First-principles data

NbB (Fm-3m) by PBEsol => computed E_gap 0.0 eV; vs experiment: NbB (Cmcm): band gap = 0 eV (a metal, no gap)
HfMn₂P₂(100) surface (I4/mmm), 3.8 Å thick film by HSE06 => computed E_gap 0.0 eV